SiGe (Pm) by Tersoff (force field) => bulk modulus B0 86 GPa
FeMn₂Ni (P4/mmm) by r2SCAN (remark: not the ground state) => net magnetic moment μ 2.43 μ_B/atom
AlGa2Sb3 (P3m1) by PBEsol => GH 30.38 GPa, Hill Young's modulus EH 76.41 GPa, C11 98.30 GPa, C12 32.65 GPa, C13 26.57 GPa
chalcopyrite silver gallium sulfide, (001) biaxial strain, ε = +1% by PET-OMat-S (machine-learned potential) => elastic strain energy 0.681 meV per atom, mean in-plane normal stress in the tension-positive convention 0.499 GPa
Be₃CdS₂Se₂ (R3m) by PET-OMat-S (machine-learned potential) => heat of formation -0.75 eV per atom
PtCuAl₄ (P4/mmm), at a pressure of 4 GPa by PBE => unit cell dimension a 4.169 Å, c-axis length 5.725 Å, density 6.115 g cm⁻³, avg. NN distance rNN 2.514 Å, shortest Al–X distance (X in the first shell) 2.507 Å, longest Al–neighbour distance in the first coordination sphere 2.948 Å
PdAu₂In₃ (R3m) by PET-OMat-S (machine-learned potential) (remark: without LO-TO splitting) => top zone-centre optical mode 157 cm^-1
Ca₂H₃NO₆ (P-62m) by PBEsol (remark: without LO-TO splitting) => top zone-centre optical mode 3706 cm^-1
Hf₃S₄Se₂ (Cm), (010) biaxial strain, ε = -0.5% by PBE+D3(BJ) => volume 22.3 Å³/atom
Ti2MnIr (P4/mmm), on the lattice of Ti2MnCo by LDA (remark: doubtful) => average Fermi velocity 4.347 10⁵ m/s
zincblende gallium arsenide (F-43m), -1.5% [111] uniaxial strain by GFN1-xTB (tight binding) (remark: without LO-TO splitting) => top zone-centre optical mode 221 cm^-1 [experiment: unstrained GaAs (F-43m): highest zone-centre phonon = 267.5 cm⁻¹ (zone-centre TO phonon)]
Ga₃B₃N₅As (P3m1) by PBEsol (remark: doubtful) => DOS within ~0.4 eV of EF 0.109 states/eV per atom